Within PBE, Cs2SnCdI6 (P4/m) is found to have a calculated band gap of 0.72 eV.
Cd (Fm-3m) was studied in AM05, where its calculated band gap equals 0.00 eV. Experimentally, Cd (P63/mmc) has a band gap of 0 eV (a metal, no gap).
Within HSE06, cubic AlN (No. 225) is found to have a calculated band gap of 5.99 eV. In the lab, AlN (wurtzite, P63mc) shows a band gap of 6.2 eV (300 K, direct).
Nb2CN (Pm) was studied in optB86b-vdW, where its calculated band gap equals 0.00 eV.
orthorhombic CaTiO₃ (No. 62) (+1% uniaxial strain along [001]) was studied in r2SCAN0, where its calculated band gap equals 4.91 eV. Experiment gives unstrained CaTiO3 (Pnma) a band gap of 3.3 eV (powder, diffuse reflectance).
rhombohedral GeSb₂S₂Te₂ (No. 160) (+2% biaxial strain in the (0001) plane) was studied in rev-vdW-DF2, where its calculated band gap equals 0.54 eV.
Within HSE06@PBE, triclinic Li₂BiPF₁₂ (No. 2) is found to have a calculated band gap of 4.66 eV.
ScHO2 (Cmc21) (at 4 GPa) was studied in HSE06, where its calculated band gap equals 6.25 eV.
Within LDA, β-GaSe (No. 194) is found to have a calculated band gap of 0.79 eV. When it is measured, the band gap is 2.0 eV.
Within HSEsol, trigonal InGaAlAs₃ (No. 156) is found to have a calculated band gap of 0.95 eV.
Within HSE06@PBE, h-BN (-1% uniaxial strain along [1-100]) is found to have a calculated band gap of 4.83 eV. When unstrained BN (hexagonal, P63/mmc) is measured, the band gap is 6.4 eV (approximate).
Within SCAN, Sc6InN7 (R-3m) (+3% biaxial strain in the (0001) plane) is found to have a calculated band gap of 0.60 eV.